At the LDA level, vanadium molybdenum tantalum selenide (VMo$_2$TaSe$_8$) (No. 156) shows a calculated energy band gap of 0.00 eV.
At the r2SCAN+SOC level, Ti3SiB (Cmcm) (on the lattice of Ti3SiC) shows a calculated energy band gap of 0.00 eV.
At the HSEsol level, NiAg$_5$In$_4$ intermetallic (No. 12) shows a calculated energy band gap of 0.00 eV.
According to B1WC, Sr$_2$VInAl$_2$S$_8$ (No. 111) has a calculated energy band gap of 2.23 eV.
According to HSE06, TaFeRh6 (P4/mmm) has a calculated energy band gap of 0.00 eV.
According to HSE06+D3(BJ), Ag$_2$TeBr$_6$ (No. 148) (R-3 ordered phase, 33% dissimilar pairs) has a calculated energy band gap of 0.00 eV.
At the mTASK level, pyrite-type platinum pernitride shows a calculated energy band gap of 1.81 eV.
At the vdW-DF2 level, PbGe$_3$SSe$_3$ (No. 8) (under uniaxial strain of -1.5% in the [010] direction) shows a calculated energy band gap of 0.76 eV.
At the HSE06 level, ordered Hf$_{2.5}$Zr$_{0.5}$CP (No. 38) (ε$_{biax}$ = +3% in the (100) plane, all other strains zero) shows a calculated energy band gap of 0.00 eV.
At the mBEEF level, WNb$_2$S$_4$Se$_2$ (No. 187) shows a calculated energy band gap of 0.00 eV.
According to B3LYP, PbZn$_5$Se$_4$Te$_2$ (No. 156) has a calculated energy band gap of 0.99 eV.
At the HSE06 level, scandium telluride (Sc$_3$Te$_4$) (No. 220) (fixed Np$_3$Te$_4$ cell) shows a calculated energy band gap of 0.00 eV.
According to HSE06, ordered Sr$_{0.2}$Ca$_{0.8}$Ag (No. 123) has a calculated energy band gap of 0.00 eV.
At the TM level, TiCu$_2$Al$_4$ intermetallic (No. 166) (fixed TiPt$_2$Al$_4$ cell) shows a calculated energy band gap of 0.00 eV.
At the r2SCAN level, V5Ru4Co (P4/mmm) (-2.25% biaxial strain in the (001) plane) shows a calculated energy band gap of 0.00 eV.
At the r2SCAN+rVV10 level, WMo3S2Te6 (Imm2) shows a calculated energy band gap of 0.64 eV.
At the HSE06 level, Hf2WAl2Ga (C2/m) (+6.75% shear strain between [001] and [010]) shows a calculated energy band gap of 0.00 eV.
According to LDA, X2-yttrium orthosilicate (No. 15) (+1.5% (010) biaxial strain) has a calculated energy band gap of 4.70 eV. Experimentally, unstrained Y2SiO5 (C2/c) has an optical gap of 6.69 eV (8 K).
At the HSE06 level, nickel gallium phosphide (Ni$_5$GaP) (No. 123) (fixed Pd$_5$GaP cell) shows a calculated energy band gap of 0.00 eV.
At the revTPSS level, 1T-PdSe2 (P-3m1) (+2.4% uniaxial strain along [0001]) shows a calculated energy band gap of 0.00 eV. In experiments on unstrained PdSe2 (Pbca), the band gap is 0.4 eV (powder, resistivity).
According to LDA (VWN), yttrium tin carbide (Y$_2$SnC) (No. 194) has a calculated energy band gap of 0.00 eV.
According to HSE06, tungsten silicide (W$_2$Si) (No. 162) has a calculated energy band gap of 0.00 eV.
According to HSE06, Au$_5$Cu$_4$Ge$_2$Sb (No. 156) has a calculated energy band gap of 0.00 eV.
At the HISS level, Nb$_5$WCo$_4$ intermetallic (No. 123) (under uniaxial strain of +0.75% in the [001] direction) shows a calculated energy band gap of 0.00 eV.
At the HSE06 level, wurtzite zinc telluride (-1.5% (11-20) biaxial strain) shows a calculated energy band gap of 2.25 eV. Experimentally, ZnTe (P63mc) has a band gap of 2.3 eV (nanostructure, micro-photoluminescence of single nanowires at room temperature).
According to HSE06, potassium calcium tantalum oxide (KCaTa$_2$O$_6$) (No. 225) (fixed KBaTa$_2$O$_6$ cell) has a calculated energy band gap of 0.00 eV.
At the LDA level, KLaZrSnO$_6$ (No. 82) (-1% (110) biaxial strain) shows a calculated energy band gap of 3.71 eV.
At the HSE06 level, Zn7Cu (Fmmm) shows a calculated energy band gap of 0.00 eV.
According to DD-RSH-CAM, C$_{28}$H$_{30}$O$_2$S$_2$ (No. 2) has a calculated energy band gap of 2.63 eV.
According to PBEsol, CsFeI$_2$Br (No. 12) (parallel spins) (remark: doubtful: the gap is so narrow that the bands may be crossed or inverted) has a calculated energy band gap of 0.14 eV.
According to DD-r2SCANH, barium lutetium oxide (Ba$_2$Lu$_2$O$_5$) (No. 123) (at 20 GPa) has a calculated energy band gap of 4.06 eV.
According to PBEsol, ordered CuBS$_{1.5}$Se$_{0.5}$ (No. 7) has a calculated energy band gap of 1.44 eV.